Q: What does PBEsol give for InGa4Sb5 (R3m, No. 160)?
A: The volume per atom is 30 Å^3/atom.

Task: estimate the PBE result for In3Cu5O4 (Pm, No. 6).
Answer: volume per atom 18 Å^3/atom

Task: estimate the WC result for Hf4ZrO10 (C2/m, No. 12) (at 10 GPa).
Answer: volume per atom 10 Å^3/atom

Q: What does r²SCAN give for Au2CuSn3 (R-3c, No. 167)?
A: The volume per atom is 22 Å^3/atom.

Q: What does PBE give for Zn2PbBi (Pm, No. 6)?
A: The volume per atom is 24 Å^3/atom.

Q: What does PBEsol give for GePtF6 (R-3m) (remark: doubtful)?
A: The volume per atom is 17 Å^3/atom.

Task: estimate the PBEsol result for Ta3Nb3C2As4 (P-3m1).
Answer: volume per atom 15 Å^3/atom

Task: estimate the PET-OMAD-S (machine-learned potential) result for Sn4GeSeTe4 (R3m, No. 160) (-1.2% biaxial strain in the (0001) plane).
Answer: volume per atom 29 Å^3/atom

Task: estimate the PET-OMat-S (machine-learned potential) result for CuPt-ordered Ga2AsSb.
Answer: volume per atom 27 Å^3/atom

Q: What does PET-OMat-S+D3(BJ) (machine-learned potential) give for pyrargyrite (Ag3SbS3) (+1.2% biaxial strain in the (0001) plane)?
A: The volume per atom is 21 Å^3/atom.
Experiment gives unstrained Ag3SbS3 (R3c) a volume of 21.91 Å³/atom (diffraction).

Q: What does r²SCAN give for Nb3Ta3PtAl (R3, No. 146)?
A: The volume per atom is 17 Å^3/atom.

Q: What does MACE-MPA-0 (machine-learned potential) give for Pb2ZrNbO6 (P4/mmm)?
A: The volume per atom is 14 Å^3/atom.

Q: What does PBE give for BaBrI (F-43m, No. 216) (at 4 GPa)?
A: The volume per atom is 39 Å^3/atom.

Task: estimate the LDA result for In2PBr (Ima2).
Answer: volume per atom 26 Å^3/atom

Task: estimate the SevenNet-l3i5 (machine-learned potential) result for Sr2MnCoO6 (Fm-3m, No. 225) (-0.8% uniaxial strain along [110]).
Answer: volume per atom 12 Å^3/atom

Task: estimate the PBE result for MnP-type FeP (Pnma) (-1.5% biaxial strain in the (001) plane).
Answer: volume per atom 11 Å^3/atom
In the lab, unstrained FeP (Pnma) shows a volume of 11.80 Å³/atom (diffraction).